WAl (P-6m2)
functional: DFT (PBE)
volume: 15.7 Å³/atom

Sn2GePb5 (Pmm2), ε_biax = +2% in the (001) plane
functional: DFT (PBEsol)
volume: 37.2 Å³/atom

anatase titanium dioxide, ε_biax = +1.6% in the (100) plane
functional: DFT (r2SCAN)
volume: 11.7 Å³/atom
experiment: unstrained TiO2 (I41/amd): volume = 11.17 Å³/atom (diffraction)

LaSbSc2O6 (R32), at a pressure of 4 GPa
functional: DFT (r2SCAN)
volume: 12.8 Å³/atom

AgZr (P4/mmm)
functional: DFT (r2SCAN)
volume: 19.6 Å³/atom
experiment: AgZr (P4/nmm): volume = 19.85 Å³/atom (diffraction)

InB2AsBi2 (Cm)
functional: DFT (r2SCAN)
volume: 22.4 Å³/atom

Bi2TiInO6 (Amm2)
functional: DFT (PBEsol)
volume: 14.3 Å³/atom

Ni3CoSi8 (Pmmm), uniaxial [001] strain of +1.2%
functional: DFT (PBEsol)
volume: 12.9 Å³/atom